HfMn2TeO8 (Cmmm), ferromagnetic (001) planes stacked antiferromagnetically
functional: DFT (PBEsol)
net magnetization: 0.00 μB per atom

Sn8Ni (P-62m)
functional: HSE06 hybrid DFT
calculated Eg: 0.00 eV

Ni3Ir3Hf2 (Pmmm), +0.75% equibiaxial strain in (010)
functional: MACE-MPA-0 (machine-learned potential)
strain energy: 1.685 meV per atom
mean in-plane stress σ∥ (positive = tensile): 2.445 GPa

SnCdAg2Se3Te (Cm)
functional: DFT (PBEsol)
D_calc: 5.902 g cm⁻³
average nearest-neighbour interatomic distance: 2.614 Å
lattice parameter along the a axis: 8.682 Å
cell parameter along the b axis: 8.542 Å
c: 7.498 Å
angle between the a and c axes of the conventional cell: 124.8 degrees

MnMgSi (P4/nmm)
functional: PBEsol+DMFT
long-time d-shell moment in the paramagnet (maximum over sites): 1.761 μ_B
largest instantaneous d-shell magnetic moment: 2.486 μ_B

InB3N4 (Amm2), +1.5% biaxial strain in the (010) plane
functional: HSE06 hybrid DFT
lattice parameter along the a axis: 2.680 Å
cell parameter along the b axis: 6.972 Å
c: 8.441 Å
D_calc: 4.281 g cm⁻³
average nearest-neighbour interatomic distance: 1.539 Å
min. N–1NN distance: 1.340 Å

Ga3Al5P4As4 (Cm)
functional: DFT (PBEsol)
GH: 40.94 GPa
Young's modulus (Voigt–Reuss–Hill average): 103.1 GPa
Voigt-Reuss-Hill Poisson ratio ν_VRH: 0.259
Vickers hardness (empirical model): 6.182 GPa
speed of sound (longitudinal, polycrystalline): 5.893 km/s

Ga2O3 (P6_3/mmc)
functional: r2SCAN meta-GGA
average volume per atom: 10.3 Å3/atom
experiment: Ga2O3 (C2/m): volume = 10.44 Å³/atom (273 K, diffraction)

Ti2Cu3 (P4/nmm)
functional: MS-PBEl
net magnetization: 0.08 μB per atom

ScMnSb2 (P-3m1)
functional: HSE12
net magnetization: 1.03 μB per atom

AgSr2Sb (Fm-3m)
functional: WC
speed of sound (longitudinal, polycrystalline): 3.582 km/s
polycrystalline transverse sound velocity: 2.109 km/s
elastic Debye temperature θD: 224.0 K

Si (Ia-3)
functional: r2SCAN meta-GGA
average volume per atom: 18.4 Å3/atom
experiment: volume = 18.26 Å³/atom (diffraction)

SbAlO3 (R3m)
functional: DFT (PBEsol)
average volume per atom: 11.2 Å3/atom

ReVTi2S8 (Imm2)
functional: rVV10
remark: without LO-TO splitting
maximum zone-center phonon frequency (no LO-TO splitting): 423 1/cm

SnSmO (P4/nmm), using the LuSnO cell parameters
functional: HSE12s
net magnetization: 1.68 μB per atom

RhCo5 (P-62m)
functional: PET-OMat-S (machine-learned potential)
enthalpy of formation: 0.02 eV/atom

Ga3Se2S (P3m1), +0.75% biaxial strain in the (0001) plane
functional: MS2
remark: doubtful: the cell may not be fully relaxed
hole eff. mass (directional harmonic avg.): 0.388 m_0

CuCo3Al2 (P4/mmm), on the lattice of TiCo3Al2
functional: DFT-LDA
density of electronic states g(E) within roughly 0.2 eV on either side of the Fermi level: 0.992 states/eV per atom
spin polarization around the Fermi energy: -54.98 %
maximum site-projected spin moment: 0.497 μ_B
MAE per atom (> 0 for easy axis): -0.015 meV per atom
volumetric magnetocrystalline anisotropy Kmc (positive for easy axis, negative for easy plane): -0.205 MJ/m³
local orbital moment on the most magnetic species: 0.023 μ_B

ordered Mg0.5Zn0.5Pd (Pm-3m)
functional: SevenNet-0 (machine-learned potential)
GH: 21.46 GPa
Young's modulus (Voigt–Reuss–Hill average): 60.68 GPa
maximum phonon frequency at Γ (simulation cell): 261.3 1/cm
ΔE relative to the Fm-3m configuration: -9.905 meV per atom
Voigt-Reuss-Hill Poisson ratio ν_VRH: 0.414

Ag2BaGeSSe3 (Cm), under uniaxial strain of -2.25% in the [100] direction
functional: r2SCAN meta-GGA
calculated Eg: 0.45 eV

InMn2Ti (P4/mmm), using the TiMn2Al cell parameters
functional: DFT (PBEsol)
remark: doubtful
density of electronic states g(E) within roughly 0.2 eV on either side of the Fermi level: 0.579 states/eV per atom
average Fermi velocity: 2.425 10⁵ m/s
spin polarization around the Fermi energy: -45.19 %
maximum site-projected spin moment: 1.721 μ_B
MAE per atom (> 0 for easy axis): 0.046 meV per atom
volumetric magnetocrystalline anisotropy Kmc (positive for easy axis, negative for easy plane): 0.578 MJ/m³

ZrHf5Sc2N8 (I4/mmm), pressure: 4 GPa
functional: r2SCAN meta-GGA
change in cell volume: -1.435 %

Ga2Al5P7 (R3m), +2% uniaxial strain along [11-20], other dimensions held
functional: DFT (PBEsol)
hole eff. mass (directional harmonic avg.): 0.314 m_0
strain energy: 3.829 meV per atom
σ (uniaxial, tension positive): 3.048 GPa

K2CsF3 (P-3m1)
functional: DFT (PBEsol)
average volume per atom: 21.1 Å3/atom